{"compound": "antifluorite Rb2S", "space_group": "Fm-3m", "method": "GGA-PBEsol", "volume [A^3/atom]": 37.6, "expt.": "volume = 37.31 Å³/atom (diffraction)"}
{"compound": "GaAgMg2Te4", "space_group": "I-42m, no. 121", "system": "uniaxially strained by +4.5% along [001]", "method": "AM05", "volume [A^3/atom]": 32.5}
{"compound": "AgHf4N2S", "space_group": "P-6m2, no. 187", "method": "r²SCAN", "volume [A^3/atom]": 15.2}
{"compound": "LaY3", "space_group": "Pm-3m", "method": "GGA-PBEsol", "volume [A^3/atom]": 31.9}
{"compound": "ScZrY2P2", "space_group": "Immm, no. 71", "system": "ε_biax = +0.8% in the (001) plane", "method": "PET-OMAD-S (machine-learned potential)", "volume [A^3/atom]": 20.3}
{"compound": "Cu3Ir4", "space_group": "R3, no. 146", "system": "at 10 GPa", "method": "CHGNet 0.3.0 (machine-learned potential)", "volume [A^3/atom]": 13.2}
{"compound": "Sc3Hf2AlRh6", "space_group": "Immm", "method": "GGA-PBEsol", "volume [A^3/atom]": 15.9}
{"compound": "Au2Ni2La3", "space_group": "C2/m, no. 12", "method": "HSE", "volume [A^3/atom]": 24.1}